Calculated properties

PBE0@PBE run on ordered W₀.₅Mo₀.₅S₂ in #164, -2% (0001) biaxial strain finished: computed energy band gap = 2.0 eV [expt.: unstrained W0.5Mo0.5S2 (alloy, P63/mmc): band gap 1.4 eV (photoluminescence at ambient conditions)]
r²SCAN run on chalcopyrite ZnSiAs2 in I-42d finished: computed lowest direct bandgap = 1.415 eV [expt.: smallest direct gap 2.13 eV (chalcopyrite, 300 K, A transition, pseudodirect material)]
PBE run on Sr2MgWO6 in I4/m, -3% biaxial strain in the (001) plane finished: lattice parameter a = 5.458 Å, cell length c = 8.268 Å, density = 6.464 g/cm^3, mean nearest-neighbour distance = 2.071 Å, smallest first-neighbour distance of oxygen = 1.916 Å, maximum first-shell bond length around oxygen = 2.171 Å [expt.: unstrained Sr2MgWO6 (tetragonal perovskite, I4/m): a = 5.588 Å (298 K)]
SCAN run on ordered Ba₀.₅Sr₀.₅ZrO₃ in #65 (remark: doubtful: it includes the strain energy of another functional's geometry) finished: energy relative to the Pmm2 phase = -3.25 meV/atom
r²SCAN+rVV10 run on IrCu2Al3 in Cmmm finished: average DOS within approximately ±0.2 eV of the Fermi level = 0.228 states/eV per atom
r²SCAN run on Ru₄Pt₂NiAl₇ in #99, ε = -2.4% along [110], all other strain components zero finished: mean nearest-neighbour distance = 2.511 Å, smallest first-neighbour distance of platinum = 2.577 Å, maximum first-shell bond length around platinum = 2.984 Å
PBEsol run on TiWVN₃ in #44 finished: average DOS within approximately ±0.2 eV of the Fermi level = 0.612 states/eV per atom
rSCAN run on ordered Sn₀.₂Si₀.₃Ge₀.₅ in #119 finished: hole conductivity effective mass (directional harmonic mean) = 0.088 m₀
PET-OMat-S (machine-learned potential) run on TiMoN in P3m1 (remark: without LO-TO splitting) finished: ω_max(Γ) = 577 cm-1
PBEsol+U run on La₂FeAlO₆ in #225, under an applied pressure of 2.5 GPa finished: magnetic moment = 0.5 μB/atom
PBEsol run on lithium tantalate in #167, under an applied pressure of 12 GPa finished: lattice parameter a = 5.075 Å, cell length c = 13.37 Å, density = 7.879 g/cm^3, mean nearest-neighbour distance = 1.886 Å, smallest first-neighbour distance of lithium = 1.868 Å, maximum first-shell bond length around lithium = 1.868 Å [expt.: LiTaO3 (R3c) at ambient pressure: density 7.458 g/cm³ (single crystal, near-stoichiometric composition); LiTaO3 (trigonal, R-3c) at ambient pressure: a = 5.22, c = 13.763 Å]
rev-vdW-DF2 run on WVMo2S8 in P-6m2 finished: magnetic moment = 0.1 μB/atom
LDA run on magnesium germanium nitride in #156 finished: polycrystalline shear modulus in the Voigt-Reuss-Hill approximation = 78.04 GPa, VRH-averaged elastic modulus E = 198.3 GPa, C11 = 266.4 GPa, C12 = 99.90 GPa, C13 = 65.09 GPa
PET-OMat-S (machine-learned potential) run on YGaAlN3 in Cm finished: polycrystalline shear modulus in the Voigt-Reuss-Hill approximation = 72.77 GPa, VRH-averaged elastic modulus E = 188.7 GPa
r²SCAN+D3(BJ) run on ordered Bi₂S₁.₅Te₁.₅ in #10 finished: hole conductivity effective mass (directional harmonic mean) = 0.227 m₀
PBE run on GeSnSe4 in Imma finished: volume per atom = 26 Å³ per atom
PET-OMat-S (machine-learned potential) run on ordered Sn₀.₅Si₁.₅Ge₃Pb in #157 (remark: without LO-TO splitting) finished: ω_max(Γ) = 329 cm-1
PBEsol run on VTaC₂ in #141, uniaxial [100] strain of -1% finished: cell length c = 8.595 Å, density = 10.71 g/cm^3, mean nearest-neighbour distance = 2.117 Å, smallest first-neighbour distance of tantalum = 2.137 Å, maximum first-shell bond length around tantalum = 2.188 Å, ⟨ε⊥⟩ = 0.144 %
PBE run on Y₃Si₆N₁₁ in #100, uniaxial [001] strain of +1% finished: hole conductivity effective mass (directional harmonic mean) = 1.568 m₀, strain energy = 1.037 meV/atom, stress along the uniaxial loading direction (positive for tension) = 2.878 GPa
revTPSS run on Hf₃Nb₃C₂N₄ in #12, C2/m configuration, 50% heteroatomic pairs finished: average DOS within approximately ±0.4 eV of the Fermi level = 0.344 states/eV per atom
PBEsol run on Ga3AlN2As2 in Cmm2, -2% biaxial strain in the (001) plane finished: lattice parameter a = 6.971 Å, unit cell dimension b = 7.045 Å, cell length c = 5.191 Å, density = 5.393 g/cm^3, mean nearest-neighbour distance = 2.086 Å, smallest first-neighbour distance of nitrogen = 1.943 Å
PBEsol run on Hf₄CN₂ in #119, -2.4% (100) biaxial strain finished: computed energy band gap = 0.0 eV
PBEsol run on LaYBr₃Cl₃ in #174 finished: computed energy band gap = 3.4 eV
PBE run on hexagonal tungsten disilicide in #180, +2.4% (0001) biaxial strain finished: volume per atom = 14 Å³ per atom [expt.: unstrained WSi2 (I4/mmm): volume 13.48 Å³/atom (diffraction)]